First-principles data

## chalcopyrite BeGeN$_2$
HSE06 results
theoretical direct band gap: 4.52 eV
measured: BeGeN2 (Pmc21): band gap 4.9 eV (powder, diffuse reflectance)

## Sn12Ge4Si (Fd-3m)
r²SCAN results
net magnetization: 0.0 Bohr magnetons per atom

## Mo$_3$S$_3$I (R-3, rhombohedral)
r²SCAN results
theoretical E$_g$: 0.0 eV
measured: band gap 0 eV (a metal, no gap)

## Ta$_6$Ru$_6$AsTe$_{23}$ (Cm, monoclinic)
r²SCAN results
ΔE$_f$: -0.4 eV/atom

## KTaN$_2$(0001) surface (R-3m, rhombohedral)
r²SCAN+rVV10 results
surface energy: 1.0 J/m²

## CaGeB$_2$O$_6$ (C2/c, monoclinic)
HSE06 results
theoretical direct band gap: 5.98 eV

## hcp Zn (P63/mmc)
r²SCAN+rVV10 results
D$_{calc}$: 7.71 g cm⁻³
energy above the convex hull of competing phases: 0 meV/atom
cohesive energy: 1.68 eV/atom
N(E$_F$): 0.18 per eV per atom
measured: density 7.144 g/cm³ (polycrystal, 296 K, pure, soft, cast), cohesive energy 130.4 kJ/mol (enthalpy of atomisation)

## ordered Sc$_{0.875}$Al$_{0.125}$N (R-3m, rhombohedral)
r²SCAN results
D$_{calc}$: 4.29 g cm⁻³
energy above the convex hull of competing phases: 60 meV/atom
cohesive energy: 6.43 eV/atom

## FeTi$_{16}$V$_7$O$_{40}$ (P-1, triclinic)
r²SCAN+U results
remark: the magnetic order is undecided
maximum local magnetic moment: 3.46 Bohr magnetons
magnetization: 0.02 T
energy of the lowest non-ferromagnetic order relative to the ferromagnetic state: -4 meV per magnetic atom

## Ca$_4$V$_2$O$_9$ (P2$_1$/m, monoclinic)
r²SCAN+U results
shear modulus: 26 GPa
Young's modulus (Y): 69 GPa

## TaFeP (Pnma), (210) surface, no spin
r²SCAN+rVV10 results
workfunction: 4.5 eV

## La$_2$CdAs$_4$ (P2$_1$, monoclinic)
r²SCAN results
bulk elastic modulus: 63 GPa